Al3BSb2As2 (space group Pmm2), Si substituting for B, 1 in 4 | GGA-PBE (remark: doubtful) | net spin moment of the cell: 0.260 μB | largest spin moment on one atom: 0.039 μB
galena (PbS) (space group Fm-3m), neutral O interstitial, 32-atom cell | GGA-PBE | largest shift of a host atom: 0.538 Å
Li3PS2Se2 (space group P-42_1m, #113), (100) slab, 12.3 Å thin film | r2SCAN meta-GGA (remark: doubtful: it includes the strain energy of another functional's geometry) | surface energy: 0.28 J/m2
In2GaN3 (space group C2/m, #12), +2.25% in-plane biaxial strain, (10-10)-oriented (pseudocubic {211}) | HSE06 hybrid DFT | calculated widest gap near the Fermi level: 1.535 eV | calculated gap between filled and empty levels: 1.535 eV
C40 TaGe2 | SevenNet-0 (machine-learned potential) | volume: 16.4 Å³/atom; vs lab value: volume 15.79 Å³/atom (diffraction)
ZrCuSi2 (space group P4/nmm, #129), with -1% equibiaxial strain parallel to (001) in the ordered crystal's frame | GGA-PBE | lattice constant a: 3.673 Å | lattice constant c: 9.180 Å
Si3C (space group P3m1) | rSCAN | density of states within about 0.4 eV of the Fermi level: 0.168 states/eV per atom
alpha-TiNBr (space group Pmmn, #59), S replacing Br, S doping level: 25% | SCAN (remark: doubtful: the moment doesn't fit the electron count, so bands are partly filled on this k-mesh) | net spin moment of the cell: 0.847 μB | largest spin moment on one atom: 0.417 μB
Hf4S4TeSe3, two-dimensional crystal | PW91 (remark: doubtful: it includes the strain energy of another functional's geometry) | energy of mixing from HfSSe and HfSTe as such sheets: 0.429 meV/atom
PdNi2 (space group P-3m1, #164), (11-20) slab, 3.9 Å thin film | GGA-PBEsol | net magnetic moment: 0.65 μB/atom
SnSiO4 (space group Cmmm, #65), (010) slab, 12.9 Å thin film | HSE06@PBE | calculated band gap: 3.25 eV
CsCl-type CsI (space group Pm-3m, #221), (110) slab, 9.6 Å thin film | PBE0@PBE | calculated band gap: 5.05 eV; vs lab value: bulk CsI (Pm-3m): band gap 6.2 eV